Simulation summary

| Crystal | Space group | System | Functional | Remark | Result | experiment |
|---|---|---|---|---|---|---|
| Mo | - | - | GGA-PBEsol | - | mean atomic volume 15.3 Å³ per atom | volume 15.57 Å³/atom (diffraction) |
| TiSi2 | Fm-3m | - | GGA-PBE | - | density of states within about 0.2 eV of the Fermi energy 1.060 states/eV per atom; average v_F 3.720 10⁵ m/s; near-E_F spin polarization 15.76 %; maximum local spin moment 0.246 μ_B | - |
| SrCaO2 | R-3m | -1.2% uniaxial strain along [0001] | rigid-ion Morse (force field) | - | mean atomic volume 15.1 Å³ per atom | - |
| Hg3 Zr1 | Pm-3m | at the lattice parameters of ZrIr3 | optB88-vdW | - | density of states within about 0.2 eV of the Fermi energy 0.655 states/eV per atom; average v_F 4.124 10⁵ m/s | - |
| L10 AuCu | - | - | DFT-LDA | - | softest optical mode frequency at q = 0 (negative if unstable) 147.5 1/cm | - |
| Mn6PtNiN2 | P4/mmm | - | GGA-PBE | - | density of states within about 0.2 eV of the Fermi energy 1.140 states/eV per atom | - |
| Al1 In1 N2 | P3m1 | biaxially strained by +0.5% in the (0001) plane | revPBE | - | hole effective mass m_h* harmonically averaged over directions 0.400 m_0 | - |
| Br1 Nb1 Sb1 | P-6m2 | - | GGA-PBE | - | density of states within about 0.2 eV of the Fermi energy 0.677 states/eV per atom | - |
| Ga1 Li1 Se2 | Pmn21 | - | GGA-PBE | - | energy relative to the I-42d ordering 76.03 meV per atom | - |
| Cd5Zn3SSe7 | R3m | - | PET-OMat-S (machine-learned potential) | without LO-TO splitting | ω_max(Γ) 269 1/cm | - |
| ScPb2TaO6 | Pmm2 | +2% uniaxial strain along [001] | GGA-PBE | - | m_e* 0.35 m_0 | - |
| Rb2PtS2 | Immm | -2.4% uniaxial strain along [100] | GGA-PBE | without LO-TO splitting | ω_max(Γ) 336 1/cm | - |
| In1 Nb1 S4 | R-3m | - | PET-OMat-S (machine-learned potential) | - | polycrystalline shear modulus in the Voigt-Reuss-Hill approximation 41.89 GPa; VRH Young's modulus 106.5 GPa; elastic tensor component C11 197.6 GPa; elastic tensor component C12 48.02 GPa; elastic tensor component C13 36.13 GPa; elastic tensor component C33 101.0 GPa | - |
| Cd1 Hg1 Te2 | R3m | -1.5% axial strain along [1-100] at fixed cross-section | DFT-LDA | - | ΔE vs. the undeformed cell 1.649 meV per atom; uniaxial stress (tension positive) -1.059 GPa | - |
| Ti4CN3 | C2/m | -0.8% uniaxial strain along [100] | GFN1-xTB (tight binding) | - | ΔE vs. the undeformed cell 0.512 meV per atom; uniaxial stress (tension positive) -2.422 GPa | - |
| cubic perovskite SrRuO3 | - | - | DFT-LDA | not the ground state | magnetic moment per atom 0.23 μ_B/atom | SrRuO3 (orthorhombic distorted perovskite (GdFeO3 type), Pnma): saturation moment per atom 0.28 μB (high-field magnetization) |
| O4 Si1 Sn1 | Cmmm | biaxially strained by -0.5% in the (010) plane | GLLB-SC | - | calculated band gap E_g 4.63 eV | - |
| Ge1 Mg1 N2 | R3m | - | AM05 | - | formation enthalpy -0.46 eV/atom | - |
| Ge2 Si2 Ta1 Ti3 | Pmmm | +4.5% axial strain along [010] at fixed cross-section | optB88-vdW | - | density of states within about 0.2 eV of the Fermi energy 0.601 states/eV per atom | - |
| S1 Se1 Ti1 | - | 2D sheet, at the lattice parameters of ZrSSe | SevenNet-0 (machine-learned potential) | without LO-TO splitting | ω_max(Γ) 299 1/cm | - |
| BaSrHf2O6 | P4/mmm | -1% uniaxial strain along [010] | HSE | - | calculated band gap E_g 5.15 eV | - |
| rock-salt NaH | - | - | DFT-LDA | - | ε_s 9.0 | - |
| Br1 Cl1 Cs1 Li1 | R3m | external pressure of 1.5 GPa | GGA-PBE | doubtful | hole effective mass m_h* harmonically averaged over directions 1.305 m_0 | - |
| Co3 Fe2 Ni3 | P4mm | - | PET-OMat-S (machine-learned potential) | - | bulk modulus K 171 GPa | - |